gamma-Ag2WO4 (Fd-3m) / HSE06 / volume per atom 15.0 Å³/atom
gallium monophosphide / PBEsol, Reuss's bound at 300 K, on the crystal relaxed again in that / compression modulus 83 GPa [measured: bulk modulus = 91 GPa (zincblende)]
Ca2AlNbO6 (P21/c, monoclinic) / HSEsol / length of lattice vector a 5.313 angstrom / lattice parameter b 5.381 angstrom / lattice constant c 9.217 angstrom / β 125.07 degrees [measured: a = 5.378, b = 5.415 Å (X-ray powder diffraction, on the paper's own axes)]
orthorhombic gadolinium manganite / rev-vdW-DF2 / magnetic moment per atom 0.60 Bohr magnetons per atom
tetrachlorotitanium (P21/c, monoclinic) / BLYP (remark: it relaxed far from the starting structure) / calculated band-gap energy 3.50 eV
thallium bismuth ditelluride (R-3m, rhombohedral) / optB88-vdW / volume per atom 35.9 Å³/atom
monoclinic chromous sulfide / PBE+U / volume per atom 18.3 Å³/atom [measured: CrS (P63/mmc): volume = 14.81 Å³/atom (diffraction)]
cobalt gallate (Imma, orthorhombic), DFT+U geometry obtained with the r2SCAN functional / HSE06 / calculated band-gap energy 2.62 eV [measured: CoGa2O4 (Fd-3m): optical gap = 3.55 eV (single crystal, melt-grown bulk, ellipsometry)]
ZnSeO3 (Pbca) / rVV10 / calculated band-gap energy 3.77 eV
otavite (cadmium(II) carbonate) (R-3c, rhombohedral) / rVV10 / length of lattice vector a 5.013 angstrom / lattice constant c 16.308 angstrom [measured: a = 4.92, c = 16.298 Å (calcite type (otavite), 299 K, X-ray diffraction)]
Na (Im-3m) / revPBE / length of lattice vector a 4.284 angstrom [measured: a = 4.3 Å (298 K)]
OsO2 (P42/mnm) / revPBE / length of lattice vector a 4.533 angstrom / lattice constant c 3.214 angstrom [measured: a = 4.5, c = 3.184 Å (diffraction)]
tetraboron carbide (Cm, monoclinic) / PBE (remark: of the electrons alone, at long wavelengths) / refractive index n 2.65 / birefringence magnitude 0.0417 [measured: B4C (R-3m): refractive index = 3.19 (at 18500 nm)]
IrAs3 (Im-3) / r²SCAN+D3 / compression modulus 149 GPa [measured: bulk modulus = 150 GPa (skutterudite)]
praseodymium hexaboride (Pm-3m, cubic) / rev-vdW-DF2 / volume per atom 10.1 Å³/atom [measured: volume = 10.00 Å³/atom (diffraction)]
Heusler Ni2HfAl (Fm-3m, cubic) / PET-OMat (a learned potential that was trained on PBE), at its own relaxed structure and not DFT's / formation enthalpy -0.64 eV atom⁻¹ [measured: formation enthalpy = -232.8 kJ/mol, or -0.6032 eV/atom (high-temperature direct synthesis calorimetry)]
orthorhombic calcium metatantalate / r²SCAN0 (remark: of the electrons alone, at long wavelengths) / refractive index n 2.02 / birefringence magnitude 0.139
caesium silver indium chloride double perovskite / PBEsol / volume per atom 28.0 Å³/atom [measured: volume = 28.68 Å³/atom (213 K, diffraction)]
BiNbO4 (Pnna), on the r2SCAN+rVV10 structure / r2SCAN / clamped-ion dielectric permittivity ε(∞) 5.64
Cu6Sn5 (C2/c) / HSE06 / elastic stiffness coefficient c33 137 GPa / elastic stiffness coefficient c44 36.9 GPa / elastic stiffness coefficient c66 42.1 GPa
copper(I) chromite (R-3m, rhombohedral) / r²SCAN+D4 (remark: in its own antiferromagnetic order) / magnetic moment per atom 0.00 Bohr magnetons per atom
rock-salt ZrN (Fm-3m) / RPBE / shear modulus of a randomly oriented polycrystal 142 GPa / effective isotropic Young modulus Y 355 GPa / orientation-averaged Poisson's ratio 0.252 / elastic stiffness coefficient c11 499 GPa / elastic stiffness coefficient c12 108 GPa / elastic stiffness coefficient c13 108 GPa [measured: shear modulus = 159 GPa (NaCl type), Young's modulus = 510 GPa (fcc), Poisson's ratio = 0.25, C11 = 471 GPa (295 K, neutron scattering), C12 = 88 GPa (rock salt)]
Ru2TiSi (Fm-3m, cubic) / rev-vdW-DF2 / length of lattice vector a 5.972 angstrom [measured: a = 5.96 Å (L2_1, powder, XRD Rietveld refinement)]
CaZn2P2 (P-3m1, trigonal) / vdW-DF3-opt2 / volume per atom 18.9 Å³/atom [measured: volume = 19.31 Å³/atom (diffraction)]
CdI2-type zirconium(IV) selenide / revPBE (remark: it relaxed far from the starting structure; the highest polar mode's) / zone-center TO phonon frequency 242 cm-1
LiGdF4 (I41/a) / PBEsol / compression modulus 81 GPa [measured: bulk modulus = 76 GPa (Birch-Murnaghan fit)]
IrSn2 (Fm-3m), on the r2SCAN structure / RPA (remark: from white Sn) / formation enthalpy -0.36 eV atom⁻¹
BaV6O11 (P63/mmc, hexagonal) / rVV10 / magnetic moment per atom 0.56 Bohr magnetons per atom
cubic perovskite barium iridium trioxide / vdW-DF3-opt2 / formation enthalpy -1.72 eV atom⁻¹
spinel cadmium dichromium tetraoxide / PBEsol+U (remark: of the electrons alone, at long wavelengths, on the crystal relaxed again in that, with a U of 2.8 eV on Cr) / refractive index n 2.35 / birefringence magnitude 0.000
monoclinic samarium(III) phosphate / PBE+D3 / volume per atom 11.9 Å³/atom [measured: volume = 11.85 Å³/atom (diffraction)]
C15 ZrCr2 / revPBE+D3 / length of lattice vector a 7.034 angstrom [measured: a = 7.205 Å (C15)]